compound; symmetry; case; theory; result; expt.
ordered Sn₀.₅Ge₀.₅S₀.₂₅Se₀.₇₅; Pm; neutral selenium vacancy (site 3 of 6), supercell size: 32 atoms, reference: pure elements; r2SCAN+rVV10; defect formation enthalpy ΔH_f 2.6 eV; -
Sc2InGa2N5; Imm2; -; DFT-LDA; formation energy -1.2 eV/atom; -
CoBi2Se4; R-3m; -; rev-vdW-DF2; "mean density of states in a window of roughly ±0.2 eV centred on E_F 0.354 states/eV per atom; spin polarization near the Fermi level 76.59 %; maximum local spin moment 0.869 Bohr magnetons"; -
ordered PtCuTe₁.₅S₀.₅; I4/mmm; -; DFT (PBE); mean density of states in a window of roughly ±0.4 eV centred on E_F 0.538 states/eV per atom; -
1T-HfS₂; P-3m1; two-dimensional structure, 1 monolayer; revPBE; E_vac − E_VBM 6.3 eV; -
β-MgCl2; P-3m1; sheet, 3 layers; PBE0@PBE; theoretical electronic band gap 7.9 eV; bulk MgCl2 (R-3m): band gap 9.2 eV
marcasite-type RuSb₂; -; (100) slab, 9.0-Å-thick slab; HSEsol; theoretical electronic band gap 0.0 eV; bulk RuSb2 (Pnnm): band gap 0.3 eV (powder, 300 K, thermal activation of conductivity)
NbSe₂; -; neutral selenium vacancy in a sheet, 36-atom supercell, Nb-rich conditions; PET-MAD-S 1.6 (machine-learned potential); defect formation enthalpy ΔH_f 0.0 eV; -
CoAu; P4/mmm; -; PET-OMat-S (machine-learned potential); Θ_D (elastic) 247.8 K; -
NiSi₂; Fm-3m; manganese dopant on a nickel site, 1/8 substitution; r2SCAN+rVV10; mean density of states in a window of roughly ±0.4 eV centred on E_F 0.224 states/eV per atom; -
Ni₂AuSn; Fm-3m; (110) slab, 8.8-Å-thick slab; DFT (PBE); electron work function 4.7 eV; -
ScGaAlN₃; P3m1; (11-20) slab, 8.1-Å-thick slab; HSE03; theoretical electronic band gap 2.7 eV; -
CoCu3; Cmcm; (001) surface, 5.3 Å film; DFT (PBEsol); electron work function 4.8 eV; -
Ga₂AlAsSb₂; I-4m2; (100) slab, 5.3-Å-thick slab; PBE+D3(BJ); mean density of states in a window of roughly ±0.2 eV centred on E_F 0.324 states/eV per atom; -
HfS₃; P2₁/m; two-dimensional structure, thickness of 2 layers; r2SCAN+D3(BJ); E_vac − E_VBM 6.2 eV; -
Zr6CN5; P-3m1; neutral Zr vacancy (site 2 of 3), 36-atom cell, from the pure elements; PET-MAD-S 1.6 (machine-learned potential); defect formation enthalpy ΔH_f 3.1 eV; -
SnGeO4; Cmmm; (010) surface, 9.8 Å film; DFT (PBEsol); surface energy per unit area 1.2 J/m²; -
ZrTi₂N₃; P-3m1; (10-10) slab, 10.6-Å-thick slab; DFT (PBEsol); "⟨d_NN⟩ 2.041 Å; height difference between the highest and lowest nuclei in the film 9.398 Å; shortest interatomic contact 1.930 Å"; -
TiO₂; Pnma; (010) slab, 3.7-Å-thick slab; HSE06 hybrid DFT; electron affinity 3.8 eV; TiO2 (rutile, P42/mnm): electron affinity 4 eV (single crystal, vacuum-reduced n-type, derived using Au work function 4.9 eV, Au Schottky barrier height)
ordered Cs₀.₅Rb₀.₅H₂PO₄; Pm; -; DFT (PBE); "mass per unit volume 2.880 g/cc; ⟨d_NN⟩ 1.474 Å; a 4.957 Å; cell length b 6.360 Å; cell length c 7.856 Å; cell angle beta (conventional cell) 106.3 degrees"; -
ZnSiN₂; R3m; (11-20) slab, 9.3-Å-thick slab; HSE06@PBE; E_vac − E_VBM 6.4 eV; -
zinc-blende AlP; -; -; r2SCAN meta-GGA; a 5.473 Å; a = 5.451 Å (cubic)
SnPbS2; P4/mmm; (110) surface, 11.8 Å film; SevenNet-l3i5 (machine-learned potential); surface energy per unit area 0.1 J/m²; -
B1 ScSe; -; -; DFT (PBE); "mean density of states in a window of roughly ±0.2 eV centred on E_F 0.592 states/eV per atom; ⟨v_F⟩ 6.667 10⁵ m/s"; -